DFT results

## C2H3P5O2 (P212121)
optB86b-vdW results
remark: doubtful: it includes the strain energy of another functional's geometry
E_form: -0.2 eV/atom

## Sc2In2P3F3 (C2)
HSE results
cell volume per atom: 21 Å³/atom

## Cu2CdSiSeS3 (P1)
DFT-LDA results
hole conductivity effective mass (directional harmonic mean): 0.509 m0

## Au9 Li1 (Pmmm)
PET-MAD-S 1.6 (machine-learned potential) results
E_form: -0.1 eV/atom

## Hg4 S1 Se2 Te1 (C2)
HSE results
remark: doubtful: it includes the strain energy of another functional's geometry
energy difference ΔE with respect to the P-4m2 ordered configuration: 0.118 meV atom⁻¹

## black orthorhombic caesium lead triiodide
r²SCAN results
cell volume per atom: 47 Å³/atom
measured: volume 44.51 Å³/atom (295 K, diffraction)

## Al1 Co2 Ga1 Mn2 Pd2 (P-4m2)
PBEsol+DMFT results
calculated bandgap energy: 0.0 eV

## carbon dioxide (Pbcn)
DFT-LDA results
remark: doubtful: it includes the strain energy of another functional's geometry
energy difference ΔE with respect to the Pa-3 phase: 15.65 meV atom⁻¹

## lithium niobite (P63/mmc), uniaxial ε_[1-100] = +3%, ε⊥ = 0
mTASK results
calculated lowest direct band-gap energy E_dir: 1.816 eV

## Cd1 Ge1 O8 Zn5 (Immm)
HSE results
strong-absorption onset (α = 10 μm⁻¹): 4.661 eV
R(589 nm): 10.25 %
real part of the complex refractive index at 589 nm: 1.942
k (589 nm): 0.000
real part of the complex refractive index at 193 nm: 2.210
k (193 nm): 0.432

## bismuth orthoniobate (Cmc21), +1.5% biaxial strain parallel to (001)
GGA-PBEsol results
cell volume per atom: 14 Å³/atom
measured: unstrained BiNbO4 (P-1): volume 13.55 Å³/atom (diffraction)

## ordered Mg0.5Cd0.5 (P4/mmm)
r²SCAN results
polycrystalline longitudinal sound velocity: 3.423 km/s
isotropic aggregate VS: 1.438 km/s
Debye characteristic temperature from elastic data: 175.7 K

## Ag1 La1 Ni4 (F-43m), fixed LaPt4Ag cell
PET-OMat-S (machine-learned potential) results
polycrystalline longitudinal sound velocity: 2.160 km/s
isotropic aggregate VS: 0.977 km/s
Debye characteristic temperature from elastic data: 123.2 K

## MnSe (P63/mmc)
DFT-LDA results
remark: not the ground state
C11: 106.0 GPa
C12: 42.50 GPa
C13: 30.74 GPa
C33: 86.60 GPa
C44: 45.89 GPa
Hill-averaged Poisson ratio: 0.228

## Ga1 Mn2 Nb1 (Fm-3m)
GGA-PBEsol results
bulk modulus B: 216 GPa

## Cd1 S5 Se1 Zn5 (P3m1)
HSE results
calculated lowest direct band-gap energy E_dir: 2.582 eV
hole conductivity effective mass (directional harmonic mean): 0.460 m0

## Co6CdHg2Si3 (Cmmm)
GGA-PBEsol results
remark: without LO-TO splitting
ω_max(Γ): 382 cm-1

## Mn2CoInN (P4/mmm), -2% biaxial strain in the (001) plane
GGA-PBEsol results
unit-cell parameter a: 3.708 Å
lattice constant c: 3.986 Å
density ρ: 9.019 g/cm^3
mean nearest-neighbor separation: 2.035 Å
minimum first-shell distance around Mn: 1.854 Å
maximum first-shell Mn–neighbour separation r_max: 1.854 Å

## trilithium niobate (I-42m), fixed Li3VO4 cell
GGA-PBEsol results
bulk modulus B: 87 GPa

## alpha-germanium(II) sulfide, sheared by +3.6% between the [100] and [010] axes
r2SCAN+rVV10 results
average electron effective mass: 0.29 m0

## In2 S1 Te2 (R-3m)
HSE results
calculated bandgap energy: 0.0 eV

## In2 Ni5 (Cccm)
GGA-PBEsol results
lowest zone-center optical phonon frequency (negative if imaginary): 63.96 cm-1

## Hf3 Mo1 Se6 (R-3)
r²SCAN results
density ρ: 8.303 g/cm^3
mean nearest-neighbor separation: 2.642 Å
unit-cell parameter a: 6.457 Å
lattice constant c: 18.37 Å
mean distance between the Hf site and its first-shell neighbors: 2.720 Å

## Ga1 In3 Pt10 Y2 (Amm2)
PET-OMat-S (machine-learned potential) results
remark: without LO-TO splitting
ω_max(Γ): 208 cm-1